First-principles data

[DFT-LDA] Sc₄Ru₂GaSn (R3̄m): near-Fermi-level density of states (DOS, window half-width ≈ 0.4 eV) = 0.533 states/eV per atom
[vdW-DF-cx] Sr₂RhNi₃Sb₄ (P4̄m2): near-Fermi-level density of states (DOS, window half-width ≈ 0.4 eV) = 0.643 states/eV per atom
[optB88-vdW] SnSb₂Te₄ (R3̄m), Mn incorporated on the Sn sublattice (MnSn), 1 in 4 (remark: doubtful: it includes the strain energy of another functional's geometry): ΔE_sub = 0.71 eV
[GGA-PBEsol] Ti₂Ni₃Si₄ (P3̄m1): near-Fermi-level density of states (DOS, window half-width ≈ 0.4 eV) = 0.430 states/eV per atom
[MACE-MPA-0 (machine-learned potential)] ZrTiCu (P4/nmm): frequency of the lowest Γ-point optical mode (negative values denote imaginary frequencies) = 81.41 cm⁻¹
[r²SCAN] La₃SiN₃O₂ (Fmm2), F incorporated on the O sublattice (FO) (14-fold site), 1 in 8: lattice parameter a = 9.702 Å, unit-cell edge length b = 11.11 Å, unit cell dimension c = 9.584 Å, avg. dopant–NN distance (14 neighbors) = 2.876 Å, relative change in mean atomic volume = 0.177 %
[WC] Sr₂CoReO₆ (P2₁/c) (remark: not the ground state): maximum site-projected spin moment = 2.314 μB
[rev-vdW-DF2] TaMoS₃Se (P3m1), neutral Mo-on-S antisite defect (MoS) (site 3 of 6), 36-atom cell: near-Fermi-level density of states (DOS, window half-width ≈ 0.4 eV) = 0.416 states/eV per atom
[r2SCAN+SOC] Ir7Rh3 (C2/m), (010) surface, 5.7 Å film: vacuum work function = 5.29 eV
[GGA-PBEsol] Ti6ZnTe2 (P-62m), (10-10) surface, 12.2 Å film: surface energy per unit area = 1.49 J m-2
[HSE] K₂FeRuO₆ (R3m) (remark: doubtful): theoretical band gap = 1.37 eV
[r²SCAN] CaAu₂In₂ (P1̄), Tl incorporated on the In sublattice (TlIn) (5-fold site), 1 in 12: ΔE_sub = 0.57 eV
[r²SCAN] CaYAuSn (F4̄3m), (110) facet, 12.9 Å film: near-Fermi-level density of states (DOS, window half-width ≈ 0.2 eV) = 0.343 states/eV per atom
[HSE] ZrSiO₄ (Pmn2₁): atomic volume = 11.0 A^3/atom [experiment: ZrSiO4 (I41/amd): volume = 10.90 Å³/atom (diffraction)]
[HSE] Zr₂PtPdGa₂ (P6̄m2), (112̄0) facet, 11.2 Å film: theoretical band gap = 0.00 eV
[DFT-LDA] AlB₃PAs₃ (Pm), neutral As-on-P antisite defect (AsP), 32-atom cell: near-Fermi-level density of states (DOS, window half-width ≈ 0.4 eV) = 0.036 states/eV per atom
[r²SCAN] Ti₄AuZn (P4/mmm), (110) facet, 4.2 Å film: average nearest-neighbour interatomic distance = 2.648 Å, film thickness (nucleus to nucleus) = 3.275 Å, shortest interatomic distance = 2.619 Å
[GGA-PBEsol] Mg₂AgGaSe₄ (I4̄2m), (100) facet, 14.9 Å film: VBM depth below vacuum = 5.91 eV
[GGA-PBEsol] Ru₂Pt₃ (R3̄m), (101̄1) facet, 9.4 Å film: vacuum work function = 5.18 eV
[GGA-PBEsol] MgZn₂O₃ (P3̄m1), (101̄0) facet, 7.8 Å film: theoretical smallest direct gap = 0.842 eV [experiment: MgZn2O3 (alloy, P63mc): band gap = 3.99 eV (film, optical transmission)]
[GGA-PBEsol] ZrAuGa (P-6m2), (11-20) surface, 6.5 Å film: vacuum work function = 4.47 eV
[GGA-PBEsol] Ta₅W (Cmmm): near-Fermi-level density of states (DOS, window half-width ≈ 0.4 eV) = 1.114 states/eV per atom
[rMS-RPBEl] Bi₂Sb₂Se₃Te₃ (C2/m), neutral Sb vacancy defect (VSb), 30-atom cell, from the pure elements (remark: doubtful: it includes the strain energy of another functional's geometry): formation energy E_f = 1.94 eV
[r²SCAN] Tl₆Cd₂BiSb (Pm) (remark: doubtful: the cell and its end members may not have kept one structure): enthalpy of mixing ΔH_mix from the P21/m end members Tl₃CdBi and Tl₃CdSb = 1.040 meV/atom